When monoclinic Mg2CdCu3O6 (Cm) is calculated with MACE-MPA-0 (machine-learned potential), the volume is 12.6 Å³ per atom.

When monoclinic Fe2PtPdNi8 (Pm) is calculated with DFT (PBE), the volume is 11.9 Å³ per atom.

We ran PET-OMAD-S (machine-learned potential) on MgAl4HfN6 (Cm) and found that its volume is 11.4 Å³ per atom.

When CdGeP2 chalcopyrite is calculated with vdW-DF-cx, the volume is 23.0 Å³ per atom. As measured, it has a volume of 22.15 Å³/atom (diffraction).

We ran DFT (PBE) on rhombohedral Mg3ZnO4 (R-3m) and found that its volume is 9.7 Å³ per atom.

We ran PET-OMat-S (machine-learned potential) on Ni2InSb (Pmn21) (remark: doubtful: it relaxed to a cell whose proportions differ from the given one's by over 8%) and found that its volume is 16.9 Å³ per atom.

We ran DFT (r2SCAN) on trigonal In3AlGa2N6 (P31m) and found that its volume is 13.3 Å³ per atom.

When monoclinic In2TeSe (Cm) is calculated with r²SCAN+D3(BJ), the volume is 33.0 Å³ per atom.

We ran MACE-MPA-0 (machine-learned potential) on orthorhombic TiNbGe4 (F222) and found that its volume is 16.2 Å³ per atom.

When cubic SnSi7Ge8 (F-43m) is calculated with DFT-LDA, the volume is 21.6 Å³ per atom.

When orthorhombic LaLuO3 (Imma) is calculated with SevenNet-0 (machine-learned potential), the volume is 14.9 Å³ per atom.

When orthorhombic Zn4S3Te (Amm2) is calculated with DFT-LDA, the volume is 20.7 Å³ per atom.

When Nb3As3IBr2 (Cm) is calculated with MACE-MPA-0 (machine-learned potential), the volume is 27.2 Å³ per atom.

When hexagonal MoRuN2 (P6_3/mmc) is calculated with DFT (PBE), the volume is 10.0 Å³ per atom.

When orthorhombic Ta2W2C3N (Fmm2) is calculated with WC, the volume is 10.7 Å³ per atom.

When rock-salt AgCl (Fm-3m) is calculated with DFT (PBE), the volume is 22.1 Å³ per atom. As measured, it has a volume of 21.33 Å³/atom (diffraction).